Crystal, Symmetry, System, Theory, Remark, Result, lab value
ZrTi3N4O2, Cm, -, GGA-PBEsol, doubtful, mean high-frequency relative permittivity 12.38; polarization-averaged long-wavelength refractive index 3.519, -
ZnSiN2, I-42d, -, r2SCAN50, -, calculated energy gap 7.56 eV, -
Lu2BiSbO6, R3, -, GGA-PBEsol, -, lowest Γ-point phonon frequency excluding acoustic modes (imaginary reported as negative) 72.94 cm⁻¹; mean high-frequency relative permittivity 5.093; polarization-averaged long-wavelength refractive index 2.257; birefringence n_∥ − n_⊥ relative to the optic axis -0.053, -
ScInGaAl, Pmmm, -, SevenNet-l3i5 (machine-learned potential), -, E_f -0.42 eV per atom, -
MgYAu2Cd2, P-3m1, +1% (0001) biaxial strain, GGA-PBEsol, -, N(E) within ~0.2 eV of E_F 0.496 states/eV per atom; strain energy per atom 2.762 meV per atom; average in-plane stress (tensile positive) 2.010 GPa, -
rutile-type RuO2, -, "+3% equibiaxial strain in (110), other strain components zero", GGA-PBEsol, without LO-TO splitting, ω_max(Γ) 660 cm⁻¹, "unstrained RuO2 (rutile, P42/mnm): highest zone-centre phonon 716 cm⁻¹ (single crystal, B2g, highest of Raman-active modes only, Raman scattering)"
Rb2Na2MgZn3P4, Fmm2, -, GGA-PBEsol, -, calculated energy gap 0.64 eV, -
Mn2YBiO6, R3, -, GGA-PBEsol, -, magnetic moment per atom 0.80 μB/atom, -
LiInSn2O6, R3, -, ωB97X, -, calculated smallest valence-to-conduction band gap at the same k-point 8.269 eV, -
chalcopyrite CuBSe2, -, -, r2SCAN0, -, calculated energy gap 3.23 eV, -
RbBeP, P63/mmc, -, PET-OMAD-S (machine-learned potential), -, bulk elastic modulus 42 GPa, -
CaHgI2, R-3m, +1.5% biaxial strain in the (11-20) plane, HSE, -, calculated smallest valence-to-conduction band gap at the same k-point 4.160 eV, -
MgNiO2, Pmmm, "-4.5% strain along [001], no Poisson relaxation", mBJ, -, magnetic moment per atom 0.00 μB/atom, -
stannite Cu2CdSnSe4, I-42m, -, r2SCAN50, -, atomic volume 24.4 A^3/atom, volume 24.26 Å³/atom (diffraction)
zinc-blende CdSe, F-43m, -, vdW-DF-cx, -, atomic volume 28.3 A^3/atom, CdSe (P63mc): volume 28.05 Å³/atom (diffraction)
SnPbC3Si3, Pm, -, GGA-PBEsol, -, N(E) within ~0.4 eV of E_F 0.265 states/eV per atom; largest normal-mode wavenumber at the simulation cell's Brillouin-zone center 892.3 cm⁻¹, -